Simulation summary

| compound | symmetry | case | measured | theory | computed band gap [eV] |
|---|---|---|---|---|---|
| tetragonal FeRh2Al3 | P4/mmm, No. 123 | - | - | DFT-HSE06 | 0.00 |
| hexagonal TiS | P-6m2, No. 187 | - | - | MS-PBEl | 0.00 |
| tetragonal Sr4Li3AgTe4F4 | I-42m, No. 121 | -1% uniaxial strain along [110] | - | DFT-PBEsol | 2.35 |
| TaWC2 | Imm2 | on the lattice of TaWN2 | - | DFT-HSE06 | 0.00 |
| trigonal Ni5Co2SiGe3 | P3m1, No. 156 | +3.6% shear strain between [1-100] and [11-20] | - | PBEsol+DMFT | 0.00 |
| rhombohedral MgPbSSe | R3m, No. 160 | +2.4% uniaxial strain along [0001], other dimensions held | - | HSE06@PBE | 1.21 |
| wolframite-type MgMoO4 | - | - | MgMoO4 (C2/m): band gap 4.97 eV (single crystal, optical absorption edge) | DFT (LDA) | 2.62 |
| Rb4F3Br | Pmmm | on the lattice of Cs4F3Br | - | PBEsol0 | 5.99 |
| monoclinic ordered Ca2Mg0.5Cd0.5PAs | Cm, No. 8 | -0.5% biaxial strain in the (001) plane | - | r²SCANh | 2.19 |
| monoclinic C16H11BrO | P21/c, No. 14 | at 3 GPa | - | DD-r²SCANH | 3.30 |
| tetragonal ordered MgSn0.5Si0.5N2 | I-4, No. 82 | - | - | GW (G0W0 from r²SCAN) | 3.70 |
| tetragonal BaAuZn2Si | I4mm, No. 107 | - | - | DFT (LDA) | 0.00 |
| orthorhombic Mg3YLu2Co2Au | Amm2, No. 38 | - | - | DFT-PBEsol | 0.00 |
| tetragonal TiNb5Al2 | P-4m2, No. 115 | - | - | DFT-HSE06 | 0.00 |
| Hf3Ru4Zn | R-3m | - | - | optB88-vdW | 0.00 |
| V4Cd5O12 | C2/c | on the lattice of V4Mn5O12 | - | DFT-PBEsol | 0.00 |
| Sr4AuAg3 | Pmm2 | on the lattice of Sr4AuZn3 | - | r²SCAN+rVV10 | 0.00 |
| orthorhombic InAlBP3 | Imm2, No. 44 | - | - | DFT-HSE06 | 1.27 |
| hexagonal Zr6MnSn2 | P-62m, No. 189 | at 8 GPa | - | SOGGA11 | 0.00 |
| Ge3Cl8 | F-43c | - | - | r²SCAN+D3(BJ) | 3.95 |
| BaPO3 | Fm-3m | - | - | AM05 | 1.13 |
| monoclinic VSnPtSe6 | Cm, No. 8 | spins alternating (001) planes | - | rVV10 | 0.00 |
| orthorhombic perovskite MgGeO3 | - | - | MgGeO3 (Pbca): optical gap 5.68 eV (polycrystal, 295 K, diffuse reflectance) | RS-DDH | 5.73 |
| orthorhombic Ag5Si | Amm2, No. 38 | +1% uniaxial strain along [100] | - | DFT (LDA) | 0.00 |